SrS2O6 (R3), two-dimensional structure, 3 layers
functional: PBEsol
remark: doubtful: the cells may differ in a second way, such as a distortion that only some of them made, so their differences needn't come from the stated change
calculated lowest direct band-gap energy E_dir: 5.744 eV

(110)-oriented half-Heusler ScNiSb surface, 10.7 Å film
functional: LDA
VBM depth below vacuum: 3.85 eV

Y6AlSb2 (P-62m), neutral yttrium vacancy defect (11-fold site), 27-atom cell
functional: r2SCAN
average displacement of first-nearest-neighbor atoms away from the defect site: -0.024 Å
maximum change in position of a host atom: 0.410 Å

(11-20)-oriented MgY2S3 surface (P-3m1), 7.6 Å film
functional: LDA
mean density of states in a window of roughly ±0.2 eV centred on E_F: 0.470 states/eV per atom

Hf3C2Sb (P63/mmc), neutral Hf vacancy (3-fold site), 48-atom cell, from the pure elements
functional: MACE-MPA-0 (machine-learned potential)
ΔE_f: 3.69 eV

(101)-oriented Ruddlesden-Popper Sr3Fe2O6 surface (I4/mmm), 7.5 Å film
functional: AM05
remark: not the ground state
mean density of states in a window of roughly ±0.2 eV centred on E_F: 0.326 states/eV per atom
spin polarization P close to the Fermi level: -70.58 %
highest spin moment of any atom: 3.753 μ_B

Nb2Se3 (P3m1), two-dimensional structure, 1 layer
functional: HSE06+D3(BJ)
calculated E_g: 0.00 eV
observed: bulk Nb2Se3 (P21/m): band gap 0 eV (a metal, no gap)

Au4In3Sb (Pmm2)
functional: N12
mean density of states in a window of roughly ±0.4 eV centred on E_F: 0.359 states/eV per atom

Sc4BiS2 (P2_1/m), substitutional arsenic on the bismuth site, 1 in 4
functional: r2SCAN
ΔE_sub: -1.21 eV

TiCl2I (Cmcm)
functional: PBEsol+DMFT
remark: doubtful: the cell's symmetry or starting geometry may have kept it from a lower structure
calculated E_g: 0.00 eV

Cu6Zn5Ge (P2/m), substitutional nickel on the copper site (next to 4 Cu, 2 Ge and 6 Zn), 1 in 12
functional: r2SCAN
mean density of states in a window of roughly ±0.4 eV centred on E_F: 0.239 states/eV per atom

Li2HfF6 (P-31m), neutral interstitial hydrogen, 27-atom cell, from the pure elements
functional: TM
remark: doubtful: it includes the strain energy of another functional's geometry
ΔE_f: 4.14 eV

Ga2Al3O8 (C2/m)
functional: r2SCAN+D3(BJ)
formation energy: -2.65 eV atom⁻¹

TiTaMo2 (P4/mmm)
functional: PBEsol
mean density of states in a window of roughly ±0.4 eV centred on E_F: 1.163 states/eV per atom

(001)-oriented Au3InAl surface (P2_1/m), 16.1 Å film
functional: PET-OMAD-S (machine-learned potential)
surface energy σ: 0.74 J/m²

(010)-oriented Rb2CaZn2Se4 surface (C2/m), 8.2 Å film
functional: r2SCAN
calculated lowest direct band-gap energy E_dir: 1.706 eV

Na2AcSbTe4 (P2/m), neutral tellurium-on-antimony antisite, 32-atom cell, from the pure elements
functional: PBEsol
ΔE_f: 1.15 eV

In2Al4P3Sb3 (P3m1), substitutional silicon on the aluminum site (site 2 of 4), 6.25% Si
functional: HSE06
calculated gap between the highest occupied and lowest unoccupied levels: 0.000 eV

(010)-oriented SnPtO4 surface (Cmmm), 6.6 Å film
functional: HSE06
VBM depth below vacuum: 7.29 eV

(010)-oriented LaYPd2In4 surface (Amm2), 4.6 Å film
functional: r2SCAN
remark: doubtful
mean density of states in a window of roughly ±0.2 eV centred on E_F: 0.476 states/eV per atom

Ge2SbS3 (P-1), neutral germanium vacancy defect (3-fold site), 36-atom cell, from the pure elements
functional: HSE06
remark: doubtful: it includes the strain energy of another functional's geometry
ΔE_f: 0.78 eV

Cr3GaC2 (P6_3/mmc), substitutional antimony on the chromium site (6-fold site), 1 in 24
functional: PBEsol
remark: doubtful
ΔE_sub: 7.22 eV

(100)-oriented Zr5Cu2Al surface (I4/mmm), 6.4 Å film
functional: PBEsol
mean density of states in a window of roughly ±0.2 eV centred on E_F: 1.153 states/eV per atom

HfMnIr2 (Fm-3m)
functional: r2SCAN
spin polarization P close to the Fermi level: 44.62 %
highest spin moment of any atom: 4.156 μ_B